{"formula": "MnRh2Al3", "sg": "P4/mmm", "xc": "revTPSS", "net magnetic moment [μB/atom]": 0.39}
{"formula": "1T-VSe2", "sg": "P-3m1, trigonal", "case": "uniaxial strain ε = +1% along [0001]", "xc": "LDA", "net magnetic moment [μB/atom]": 0.00}
{"formula": "CrC", "sg": "Fm-3m", "case": "-1.6% biaxial strain in the (110) plane", "xc": "PBEsol", "net magnetic moment [μB/atom]": 0.26}
{"formula": "cubic perovskite SrFeO3", "sg": "Pm-3m", "case": "-3% biaxial strain in the (110) plane", "xc": "r2SCAN+rVV10", "net magnetic moment [μB/atom]": 0.73, "measured": "unstrained SrFeO3 (Pm-3m): saturation moment per atom = 0.7 μB (in a saturating field, 4 K, pulsed-field magnetization along [111])"}
{"formula": "Ti2FeIr2PdAl2", "sg": "P-4m2, tetragonal", "case": "+2% equibiaxial strain in (001), other strain components zero", "xc": "PBEsol", "net magnetic moment [μB/atom]": 0.07}
{"formula": "CoNi2", "sg": "I4/mmm, tetragonal", "case": "biaxially strained by +1% in the (001) plane", "xc": "mBEEF", "net magnetic moment [μB/atom]": 1.07}
{"formula": "CoNi2Al", "sg": "R-3m, rhombohedral", "case": "lattice fixed to that of CoNi2Cu", "xc": "HSE06", "net magnetic moment [μB/atom]": 0.81}
{"formula": "AgCr2BiBr8", "sg": "I422, tetragonal", "xc": "LDA", "remark": "not the ground state", "net magnetic moment [μB/atom]": 0.67}
{"formula": "FeRhCoSi", "sg": "F-43m, cubic", "case": "uniaxial strain ε = +1% along [001]", "xc": "HSE06", "net magnetic moment [μB/atom]": 1.50}
{"formula": "TaTi2CN2", "sg": "Cm, monoclinic", "xc": "PBEsol", "net magnetic moment [μB/atom]": 0.08}
{"formula": "kagome-staircase Ni3V2O8", "xc": "PBEsol+U", "net magnetic moment [μB/atom]": 0.46}
{"formula": "ReVS3Te", "sg": "P3m1", "xc": "SCAN+rVV10", "net magnetic moment [μB/atom]": 0.19}
{"formula": "Li3CoO4", "sg": "Cmmm, orthorhombic", "xc": "PBEsol", "remark": "not the ground state", "net magnetic moment [μB/atom]": 0.25}
{"formula": "VZr2", "sg": "P6/mmm, hexagonal", "xc": "PBEsol", "net magnetic moment [μB/atom]": 0.40}
{"formula": "TaVTi4Ga2", "sg": "I4/mmm", "case": "-2% biaxial strain in the (001) plane", "xc": "v2-sregTM", "net magnetic moment [μB/atom]": 0.20}
{"formula": "HfVSi2O7", "sg": "C2, monoclinic", "xc": "WC", "net magnetic moment [μB/atom]": 0.27}
{"formula": "Ni2SiO4", "sg": "Fd-3m, cubic", "case": "+1.6% equibiaxial strain in (110), other strain components zero", "xc": "r2SCAN", "net magnetic moment [μB/atom]": 0.57}
{"formula": "Cu3Co4Ge2", "sg": "P-3m1, trigonal", "xc": "HSE06", "net magnetic moment [μB/atom]": 0.85}
{"formula": "Mn3Rh", "sg": "Pm-3m, cubic", "case": "+2.25% equibiaxial strain in (001), other strain components zero", "xc": "r2SCAN", "net magnetic moment [μB/atom]": 2.27}
{"formula": "MnPd2Pb", "sg": "Fm-3m, cubic", "xc": "PBEsol", "net magnetic moment [μB/atom]": 1.06}
{"formula": "W2MnS4Se2", "sg": "P3m1, trigonal", "xc": "HSE06", "remark": "not the ground state", "net magnetic moment [μB/atom]": 0.33}
{"formula": "layered perovskite Sr2VO4", "case": "biaxially strained by +3% in the (001) plane", "xc": "LDA", "net magnetic moment [μB/atom]": 0.09}
{"formula": "Cd5NiO6", "sg": "C2/m", "xc": "r2SCAN", "net magnetic moment [μB/atom]": 0.17}
{"formula": "L12 MnNi3", "xc": "LDA", "net magnetic moment [μB/atom]": 1.07, "measured": "saturation moment per atom = 1.1 μB (Cu3Au(L1_2) type, ordered, extrapolated to 0 K, highest reported value)"}